First-principles data

[MACE-MPA-0 (machine-learned potential)] tetragonal Hf₅Fe₄Au (P4/mmm, no. 123): atomic volume = 16.3 Å³ per atom
[DFT-LDA] tetragonal HfTaV₂Ge₂ (P4mm, no. 99): atomic volume = 15.1 Å³ per atom
[HSE06 hybrid DFT] rock-salt YP (Fm-3m): atomic volume = 22.7 Å³ per atom; vs lab value: volume 22.57 Å³/atom (diffraction)
[rMS-RPBEl] tetragonal ordered Hf₀.₅Zr₀.₅Pd₆In (I4/mmm, no. 139): atomic volume = 15.9 Å³ per atom
[MACE-MPA-0 (machine-learned potential)] orthorhombic Nb₄WCr₃N₄ (Amm2, no. 38), uniaxial [100] strain of +1%: atomic volume = 11.6 Å³ per atom
[DFT-LDA] HfSi (Fm-3m): atomic volume = 18.2 Å³ per atom; vs lab value: HfSi (Pnma): volume 16.97 Å³/atom (diffraction)
[CHGNet 0.3.0 (machine-learned potential)] A15 Ta₃Au, uniaxial [110] strain of +2.4%: atomic volume = 18.1 Å³ per atom; vs lab value: unstrained Ta3Au (Pm-3n): volume 17.78 Å³/atom (diffraction)
[MACE-MPA-0 (machine-learned potential)] orthorhombic ordered Zr₀.₅Ti₂.₅GaO (Amm2, no. 38): atomic volume = 14.2 Å³ per atom
[rev-vdW-DF2] trigonal ZrVSnS₆ (P3m1, no. 156): atomic volume = 20.9 Å³ per atom
[GFN1-xTB (tight binding)] fcc Rh, uniaxial [111] strain of -1.2%: atomic volume = 14.2 Å³ per atom; vs lab value: unstrained Rh (Fm-3m): volume 13.75 Å³/atom (diffraction)
[optPBE-vdW] monoclinic MoSe₂ (C2/m, no. 12): atomic volume = 22.1 Å³ per atom
[PET-OMat-S (machine-learned potential)] monoclinic GdNbO₄ (C2/c, no. 15), uniaxial [010] strain of -1%: atomic volume = 13.1 Å³ per atom
[r2SCAN meta-GGA] La4Ti3O12 (R-3), at 3 GPa: atomic volume = 12.1 Å³ per atom; vs lab value: La4Ti3O12 (R-3) at ambient pressure: volume 12.33 Å³/atom (diffraction)
[r2SCAN meta-GGA] B20 FeSi: atomic volume = 10.7 Å³ per atom
[r2SCAN meta-GGA] orthorhombic In₄GaScN₆ (Pmm2, no. 25): atomic volume = 14.7 Å³ per atom
[PET-OMat-S (machine-learned potential)] cubic LiNbIrAl (F4̄3m, no. 216): atomic volume = 14.7 Å³ per atom